{"compound": "monoclinic AgCNS", "method": "r2SCAN", "unit-cell edge length a [Å]": 8.665, "lattice constant b [Å]": 8.096, "c-axis length [Å]": 8.150, "calculated density [g cm⁻³]": 3.865, "⟨d_NN⟩ [Å]": 1.525, "angle β between the conventional lattice vectors a and c [degrees]": 94.00, "experiment": "a = 8.792, b = 7.998, c = 8.207 Å (293 K, X-ray diffraction, on the paper's own axes), density 3.746 g/cm³"}
{"compound": "Ca4BiTe2I", "space_group": "I4/mmm, No. 139", "system": "Sn replacing Bi (SnBi), 1 in 4", "method": "r2SCAN", "unit-cell edge length a [Å]": 6.416, "c-axis length [Å]": 13.04, "mean dopant–neighbour distance over the 6 closest atoms [Å]": 3.171, "ΔV/V (per-atom volumes) [%]": -0.098}
{"compound": "WCr7", "space_group": "R-3m", "method": "r2SCAN", "unit-cell edge length a [Å]": 8.142, "c-axis length [Å]": 10.02}
{"compound": "Ba2Ir3O9", "space_group": "I23, No. 197", "system": "Fe replacing Ir (FeIr), 1 in 6", "method": "r2SCAN", "unit-cell edge length a [Å]": 9.393, "mean dopant–neighbour distance over the 6 closest atoms [Å]": 1.903, "ΔV/V (per-atom volumes) [%]": -1.839}
{"compound": "SrAl4O7", "space_group": "C2/c", "system": "Cd substituting for Al (site 1 of 2), 1 in 16", "method": "HSE06", "unit-cell edge length a [Å]": 13.20, "lattice constant b [Å]": 9.172, "c-axis length [Å]": 5.536, "mean dopant–neighbour distance over the 4 closest atoms [Å]": 2.146, "ΔV/V (per-atom volumes) [%]": 2.577}
{"compound": "HfRh6Si4", "space_group": "P-6m2", "system": "Co substituting for Rh (5-fold site), 1 in 18", "method": "r2SCAN", "unit-cell edge length a [Å]": 6.918, "c-axis length [Å]": 3.681, "mean dopant–neighbour distance over the 5 closest atoms [Å]": 2.391, "ΔV/V (per-atom volumes) [%]": -0.865}
{"compound": "Sr2Pt3AgSb4", "space_group": "C222, No. 21", "system": "K replacing Sr (KSr), 1 in 6", "method": "r2SCAN", "unit-cell edge length a [Å]": 6.646, "lattice constant b [Å]": 6.659, "c-axis length [Å]": 10.81, "mean dopant–neighbour distance over the 16 closest atoms [Å]": 3.596, "ΔV/V (per-atom volumes) [%]": 0.196}
{"compound": "cubic hafnium pyrovanadate", "space_group": "Pa-3, No. 205", "system": "Ge replacing vanadium (Ge_V), 1 in 8", "method": "r2SCAN", "unit-cell edge length a [Å]": 8.879, "mean dopant–neighbour distance over the 4 closest atoms [Å]": 1.734, "ΔV/V (per-atom volumes) [%]": 0.203}
{"compound": "Ba4Ag3Cu", "space_group": "Pmm2", "method": "r2SCAN", "unit-cell edge length a [Å]": 4.689, "lattice constant b [Å]": 4.828, "c-axis length [Å]": 12.55}
{"compound": "KH3Cu2S2O10", "space_group": "C2/m", "system": "Au substituting for Cu, 1 in 4", "method": "r2SCAN", "unit-cell edge length a [Å]": 9.224, "lattice constant b [Å]": 6.392, "c-axis length [Å]": 7.747, "mean dopant–neighbour distance over the 4 closest atoms [Å]": 2.158, "ΔV/V (per-atom volumes) [%]": 4.312}
{"compound": "Ga3AlN4", "space_group": "P3m1, No. 156", "system": "C replacing N (CN) (site 8 of 8), 12.5% C", "method": "r2SCAN", "unit-cell edge length a [Å]": 3.172, "c-axis length [Å]": 20.91, "mean dopant–neighbour distance over the 4 closest atoms [Å]": 2.000, "ΔV/V (per-atom volumes) [%]": 1.903}
{"compound": "β-polonium", "method": "PBEsol", "unit-cell edge length a [Å]": 4.763, "c-axis length [Å]": 5.445, "calculated density [g cm⁻³]": 9.734, "⟨d_NN⟩ [Å]": 3.295, "separation of the closest pair of atoms [Å]": 3.295, "experiment": "a = 5.093, c = 4.927 Å (β (A10)), density 9.398 g/cm³ (β, 298 K)"}
{"compound": "Ba8Pd3P", "space_group": "R-3m", "method": "r2SCAN", "unit-cell edge length a [Å]": 9.318, "c-axis length [Å]": 22.92}
{"compound": "Be2Zn4SeTe5", "space_group": "Cm", "system": "Al substituting for Zn (site 4 of 4), 1 in 12", "method": "r2SCAN", "unit-cell edge length a [Å]": 15.57, "lattice constant b [Å]": 4.162, "c-axis length [Å]": 9.924, "mean dopant–neighbour distance over the 4 closest atoms [Å]": 2.631, "ΔV/V (per-atom volumes) [%]": 0.682}
{"compound": "Ti23SbAl8C16", "space_group": "P3m1, No. 156", "method": "r2SCAN", "unit-cell edge length a [Å]": 6.150, "c-axis length [Å]": 18.68}
{"compound": "CaYIr", "system": "(110) film, about 7 Å thick", "method": "PBEsol", "unit-cell edge length a [Å]": 4.754, "lattice constant b [Å]": 6.723, "⟨d_NN⟩ [Å]": 2.793, "height difference Δz between the highest and lowest atoms [Å]": 5.163}
{"compound": "Ca3Cu2O5", "space_group": "Immm, No. 71", "system": "F replacing O (FO) (site 3 of 3), 20% F", "method": "r2SCAN", "unit-cell edge length a [Å]": 3.290, "lattice constant b [Å]": 3.692, "c-axis length [Å]": 20.68, "mean dopant–neighbour distance over the 2 closest atoms [Å]": 2.150, "ΔV/V (per-atom volumes) [%]": 3.930}
{"compound": "Ba2BiI", "space_group": "R-3m, No. 166", "method": "r2SCAN", "unit-cell edge length a [Å]": 5.138, "c-axis length [Å]": 24.93}
{"compound": "ZnSiO3", "space_group": "Ibam", "system": "Sb substituting for Si, 1 in 8", "method": "HSE06", "unit-cell edge length a [Å]": 9.349, "lattice constant b [Å]": 10.72, "c-axis length [Å]": 5.646, "mean dopant–neighbour distance over the 4 closest atoms [Å]": 1.932, "ΔV/V (per-atom volumes) [%]": 0.980}
{"compound": "Ti2Ru3Al", "space_group": "P4/mmm, No. 123", "method": "r2SCAN", "unit-cell edge length a [Å]": 3.049, "c-axis length [Å]": 9.083, "calculated density [g cm⁻³]": 8.379, "⟨d_NN⟩ [Å]": 2.625, "separation of the closest pair of atoms [Å]": 2.616}
{"compound": "NaPd3Ge2", "space_group": "Imma, No. 74", "system": "Co replacing Pd (CoPd) (site 2 of 2), 1 in 18", "method": "r2SCAN", "unit-cell edge length a [Å]": 7.271, "lattice constant b [Å]": 9.979, "c-axis length [Å]": 5.774, "mean dopant–neighbour distance over the 4 closest atoms [Å]": 2.378, "ΔV/V (per-atom volumes) [%]": -1.078}
{"compound": "ScCu2O4", "space_group": "I41/a, No. 88", "method": "r2SCAN", "unit-cell edge length a [Å]": 5.430, "c-axis length [Å]": 9.354}
{"compound": "Zr6MnIn2", "space_group": "P-62m, No. 189", "method": "PBEsol", "unit-cell edge length a [Å]": 8.040, "c-axis length [Å]": 3.336, "calculated density [g cm⁻³]": 7.399, "⟨d_NN⟩ [Å]": 2.827, "mean In–neighbor distance (11 nearest neighbors) [Å]": 3.102}
{"compound": "SnNi2Se3", "space_group": "P-3m1, No. 164", "method": "r2SCAN", "unit-cell edge length a [Å]": 7.140, "c-axis length [Å]": 5.185, "calculated density [g cm⁻³]": 6.863, "⟨d_NN⟩ [Å]": 2.423, "separation of the closest pair of atoms [Å]": 2.356}